Simulation summary

r2SCAN predicts that rhombohedral Co8Hf2TaZr in #160 has a calculated band gap of 0.00 eV.
HSE06 predicts that trigonal F6HfTl2 in #164 has a calculated band gap of 6.04 eV.
r2SCAN+rVV10 gives monoclinic Br2MnN2 in #12 a calculated band gap of 3.08 eV.
r2SCAN+U gives triclinic H2MnNpO6 in #2 a calculated band gap of 1.13 eV.
HSE06 gives orthorhombic ordered Rb2AgSb0.5As0.5 in #38 a calculated band gap of 1.82 eV.
HSE06 gives triclinic C4H8Br2CdO4Pb2 in #2 a calculated band gap of 4.31 eV.
HSE06 gives monoclinic CoSO4·H2O in #15 a calculated band gap of 4.90 eV.
HSE06 predicts that monoclinic O5PV in #14 has a calculated band gap of 3.27 eV.
HSE06 gives tetragonal Cu2GeMnSe4 in #121 a calculated band gap of 1.16 eV. Experimentally, Cu2GeMnSe4 (Pmn21) has a band gap of 1.48 eV.
HSE06 predicts that monoclinic AuRbS3Zr in #11 has a calculated band gap of 0.54 eV.
r2SCAN+U gives monoclinic FeO8V3 in #5 a calculated band gap of 0.24 eV.
r2SCAN predicts that Er5O4(SeO3)2Cl3 in C2/m (remark: 4f levels left out) has a calculated band gap of 4.35 eV.